1. Al2 La1 Lu1 O6 (Pmma, #51), -1.2% biaxial strain parallel to (010): PBE lattice parameter along the a axis 7.431 angstrom, length of lattice vector b 5.348 angstrom, c-axis lattice parameter 5.267 angstrom, density 7.359 g/cm^3, average nearest-neighbor distance 1.974 angstrom, smallest first-neighbour distance of lutetium 2.218 angstrom
2. Bi1 Br6 Cs2 Li1 (Fm-3m, #225), under uniaxial strain of -1% in the [111] direction: PBEsol lattice parameter along the a axis 11.04 angstrom, density 4.745 g/cm^3, average nearest-neighbor distance 2.942 angstrom, smallest first-neighbour distance of cesium 3.883 angstrom, longest Cs–X distance (X = first-shell neighbor) 3.921 angstrom, ⟨ε⊥⟩ 0.292 %
3. Ge2Si3C3Sn2 (R3m), -1% biaxial strain in the (0001) plane: PBEsol lattice parameter along the a axis 3.554 angstrom, c-axis lattice parameter 44.87 angstrom, density 5.105 g/cm^3, average nearest-neighbor distance 2.091 angstrom, smallest first-neighbour distance of tin 2.177 angstrom, longest Sn–X distance (X = first-shell neighbor) 2.182 angstrom
4. BaCu2S2 (I4/mmm): PBEsol lattice parameter along the a axis 3.840 angstrom, c-axis lattice parameter 12.41 angstrom, density 5.965 g/cm^3, average nearest-neighbor distance 2.534 angstrom, smallest first-neighbour distance of sulfur 2.364 angstrom, longest S–X distance (X = first-shell neighbor) 2.364 angstrom; vs measured: a = 3.91 Å
5. MgCd2Zn3O6 (C222), +1% biaxial strain in the (010) plane: PBE lattice parameter along the a axis 4.848 angstrom, length of lattice vector b 14.12 angstrom, c-axis lattice parameter 4.843 angstrom, density 5.422 g/cm^3, average nearest-neighbor distance 2.044 angstrom, smallest first-neighbour distance of zinc 2.017 angstrom
6. Ga4AlP2As3 (R3m), -1% biaxial strain in the (0001) plane: LDA lattice parameter along the a axis 3.875 angstrom, c-axis lattice parameter 48.13 angstrom, density 4.716 g/cm^3, average nearest-neighbor distance 2.373 angstrom, smallest first-neighbour distance of gallium 2.342 angstrom, longest Ga–X distance (X = first-shell neighbor) 2.426 angstrom
7. Cr1 O8 Tl1 V2 (P2_1/m, #11): PBE+U lattice parameter along the a axis 5.089 angstrom, length of lattice vector b 8.813 angstrom, c-axis lattice parameter 8.253 angstrom, lattice angle β of the conventional cell 101.4 degrees
8. Fe1 O6 Pb2 Ta1 (Fm-3m, #225): r²SCAN lattice parameter along the a axis 8.001 angstrom, density 9.691 g/cm^3, average nearest-neighbor distance 2.156 angstrom, smallest first-neighbour distance of tantalum 1.984 angstrom, longest Ta–X distance (X = first-shell neighbor) 1.984 angstrom
9. Al1 B1 P2 (Pm, #6), under uniaxial strain of -1% in the [001] direction: PBE lattice parameter along the a axis 6.222 angstrom, length of lattice vector b 3.535 angstrom, c-axis lattice parameter 8.759 angstrom, density 2.579 g/cm^3, average nearest-neighbor distance 2.079 angstrom, smallest first-neighbour distance of boron 1.954 angstrom
10. Nb1 O4 Y1 (Cmmm, #65), external pressure of 12 GPa: r²SCAN lattice parameter along the a axis 6.785 angstrom, length of lattice vector b 6.926 angstrom, c-axis lattice parameter 3.192 angstrom, density 5.442 g/cm^3, average nearest-neighbor distance 1.994 angstrom, smallest first-neighbour distance of niobium 1.911 angstrom; vs measured: Nb1 O4 Y1 (β-fergusonite, C2/c) at ambient pressure: density 5.57 g/cm³ (calculated from cell)
11. ordered Hf0.6Ti0.4N (R-3m, #166), under uniaxial strain of -1% in the [0001] direction: PBEsol lattice parameter along the a axis 3.125 angstrom, c-axis lattice parameter 37.34 angstrom, density 11.06 g/cm^3, average nearest-neighbor distance 2.178 angstrom, smallest first-neighbour distance of nitrogen 2.151 angstrom, longest N–X distance (X = first-shell neighbor) 2.238 angstrom
12. Al1 Cu1 F6 Ni1 (P321, #150): PBE+U lattice parameter along the a axis 8.729 angstrom, c-axis lattice parameter 4.708 angstrom
13. O6 Pb2 Sc1 Ta1 (Amm2, #38): PBEsol lattice parameter along the a axis 8.086 angstrom, length of lattice vector b 5.762 angstrom, c-axis lattice parameter 5.839 angstrom, density 8.989 g/cm^3, average nearest-neighbor distance 2.040 angstrom, smallest first-neighbour distance of tantalum 1.892 angstrom
14. Ru: PBE lattice parameter along the a axis 2.720 angstrom, c-axis lattice parameter 4.296 angstrom, density 12.20 g/cm^3, average nearest-neighbor distance 2.661 angstrom; vs measured: a = 2.706, c = 4.282 Å (polycrystal, X-ray diffraction), density 12.3 g/cm³ (hexagonal, 298 K)
15. Ir1 Mo1 O5 (Amm2, #38), +0.8% biaxial strain parallel to (001): PBEsol lattice parameter along the a axis 3.783 angstrom, length of lattice vector b 3.939 angstrom, c-axis lattice parameter 12.30 angstrom, density 6.670 g/cm^3, average nearest-neighbor distance 1.893 angstrom, smallest first-neighbour distance of oxygen 1.776 angstrom
16. Hf1 N3 W2 (P-3m1, #164), external pressure of 8 GPa: PBE lattice parameter along the a axis 3.058 angstrom, c-axis lattice parameter 7.767 angstrom, density 15.53 g/cm^3, average nearest-neighbor distance 2.167 angstrom, smallest first-neighbour distance of tungsten 2.144 angstrom, longest W–X distance (X = first-shell neighbor) 2.239 angstrom
17. ordered Mo0.5W0.5S2, atomically thin sheet, uniaxial strain εyy = +1.5%, y in-plane and ⊥ shortest lattice vector: PBE lattice parameter along the a axis 3.175 angstrom, length of lattice vector b 5.601 angstrom, average nearest-neighbor distance 2.416 angstrom, vertical height h between the lowest and highest atoms 3.123 angstrom, smallest first-neighbour distance of sulfur 2.415 angstrom, longest S–X distance (X = first-shell neighbor) 2.436 angstrom
18. wurtzite GaAs (P63mc), +2.4% uniaxial strain along [0001]: PBEsol lattice parameter along the a axis 3.975 angstrom, c-axis lattice parameter 6.732 angstrom, density 5.213 g/cm^3, average nearest-neighbor distance 2.454 angstrom, smallest first-neighbour distance of arsenic 2.454 angstrom, longest As–X distance (X = first-shell neighbor) 2.497 angstrom; vs measured: unstrained GaAs (P63mc): a = 3.989, c = 6.564 Å (powder); unstrained GaAs (zincblende, F-43m): density 5.32 g/cm³ (300 K)
19. Co1 Ge1 Pt3 Si3 (Pm, #6), external pressure of 8 GPa: PBE lattice parameter along the a axis 5.445 angstrom, length of lattice vector b 3.507 angstrom, c-axis lattice parameter 5.928 angstrom, density 11.75 g/cm^3, average nearest-neighbor distance 2.377 angstrom, smallest first-neighbour distance of platinum 2.402 angstrom
20. Fe2 Mn1 Ni2 Pd1 (Cm, #8), +2.4% biaxial strain parallel to (001): PBEsol lattice parameter along the a axis 8.227 angstrom, length of lattice vector b 3.726 angstrom, c-axis lattice parameter 5.055 angstrom, density 8.919 g/cm^3, average nearest-neighbor distance 2.464 angstrom, smallest first-neighbour distance of palladium 2.521 angstrom
21. Pt1 Sn2 Zn1 (P-3m1, #164): PBE lattice parameter along the a axis 4.395 angstrom, c-axis lattice parameter 5.230 angstrom, density 9.451 g/cm^3, average nearest-neighbor distance 2.702 angstrom
22. Hf1 Nb1 O8 Ti2 (Pmmm, #47), +1% biaxial strain parallel to (100): PBE lattice parameter along the a axis 3.054 angstrom, length of lattice vector b 6.745 angstrom, c-axis lattice parameter 6.845 angstrom, density 5.831 g/cm^3, average nearest-neighbor distance 2.022 angstrom, smallest first-neighbour distance of hafnium 2.054 angstrom
23. Fe1 Mn1 Ni6 (P4/mmm, #123): PBEsol lattice parameter along the a axis 3.500 angstrom, c-axis lattice parameter 7.007 angstrom, density 8.955 g/cm^3, average nearest-neighbor distance 2.462 angstrom
24. ordered Zr0.5Ti0.5Si0.5Ge0.5 (Pmm2, #25): PBEsol lattice parameter along the a axis 3.734 angstrom, length of lattice vector b 7.463 angstrom, c-axis lattice parameter 4.791 angstrom, density 5.966 g/cm^3, average nearest-neighbor distance 2.627 angstrom